DFT results

YbCuAs [P63/mmc] by PBEsol, at 300 K with vibrations → atomic volume at 300 K with phonon contributions (PBEsol) 18.59 Å3/atom
Zn2Ga7P9 [Imm2] by PBEsol, at 300 K with vibrations → atomic volume at 300 K with phonon contributions (PBEsol) 20.05 Å3/atom
Yb2AlGe2 [P4/mbm] by PBEsol, at 300 K with vibrations → atomic volume at 300 K with phonon contributions (PBEsol) 20.70 Å3/atom
Sm2CdGe2 [P4/mbm] by PBEsol, at 300 K with vibrations → atomic volume at 300 K with phonon contributions (PBEsol) 22.92 Å3/atom
Ir3Sn7 [Im-3m] by PBEsol, at 300 K with vibrations → atomic volume at 300 K with phonon contributions (PBEsol) 20.86 Å3/atom [expt.: volume = 20.45 Å³/atom (diffraction)]
Ca2Pd2Pt2As3 [I-4m2] by PBEsol, at 300 K with vibrations → atomic volume at 300 K with phonon contributions (PBEsol) 19.53 Å3/atom
ZrTiN2 [R-3m] by PBEsol, at 300 K with vibrations → atomic volume at 300 K with phonon contributions (PBEsol) 10.66 Å3/atom
Sc7P3 [P63mc] by PBEsol, at 300 K with vibrations → atomic volume at 300 K with phonon contributions (PBEsol) 19.29 Å3/atom
VNiP [P-62m] by PBEsol, at 300 K with vibrations → atomic volume at 300 K with phonon contributions (PBEsol) 11.43 Å3/atom
DyRhBi [Pnma] by PBEsol, at 300 K with vibrations → atomic volume at 300 K with phonon contributions (PBEsol) 21.97 Å3/atom
PaRhSn [F-43m] by PBEsol, at 300 K with vibrations → atomic volume at 300 K with phonon contributions (PBEsol) 23.20 Å3/atom
NiGa5 [I4/mcm] by PBEsol, at 300 K with vibrations → atomic volume at 300 K with phonon contributions (PBEsol) 15.89 Å3/atom
La4Pt3 [I-43d] by PBEsol, at 300 K with vibrations → atomic volume at 300 K with phonon contributions (PBEsol) 26.43 Å3/atom
NbBeB [I41md] by PBEsol, at 300 K with vibrations → atomic volume at 300 K with phonon contributions (PBEsol) 10.00 Å3/atom
BaSi2 [P63/mmc] by PBEsol, at 300 K with vibrations → atomic volume at 300 K with phonon contributions (PBEsol) 24.64 Å3/atom [expt.: BaSi2 (P-3m1): volume = 25.20 Å³/atom (diffraction)]
Ni3B [Pnma] by PBEsol, at 300 K with vibrations → atomic volume at 300 K with phonon contributions (PBEsol) 9.20 Å3/atom [expt.: volume = 9.48 Å³/atom (293 K, diffraction)]
Th2Pd3Ge4 [Amm2] by PBEsol, at 300 K with vibrations → atomic volume at 300 K with phonon contributions (PBEsol) 19.31 Å3/atom
PrThB4C4 [P4/m] by PBEsol, at 300 K with vibrations → atomic volume at 300 K with phonon contributions (PBEsol) 11.04 Å3/atom
Y3Os [Pnma] by PBEsol, at 300 K with vibrations → atomic volume at 300 K with phonon contributions (PBEsol) 25.98 Å3/atom
Ru2Be3 [P4/mbm] by PBEsol, at 300 K with vibrations → atomic volume at 300 K with phonon contributions (PBEsol) 9.93 Å3/atom
WAlB MAB phase by PBEsol, at 300 K with vibrations → atomic volume at 300 K with phonon contributions (PBEsol) 11.59 Å3/atom
YNiAl2 [Cmcm] by PBEsol, at 300 K with vibrations → atomic volume at 300 K with phonon contributions (PBEsol) 17.53 Å3/atom
NdRu2Si2 [I4/mmm] by PBEsol, at 300 K with vibrations → atomic volume at 300 K with phonon contributions (PBEsol) 17.04 Å3/atom [expt.: volume = 17.00 Å³/atom (diffraction)]
Li4MgP2 [R3m] by PBEsol, at 300 K with vibrations → atomic volume at 300 K with phonon contributions (PBEsol) 15.34 Å3/atom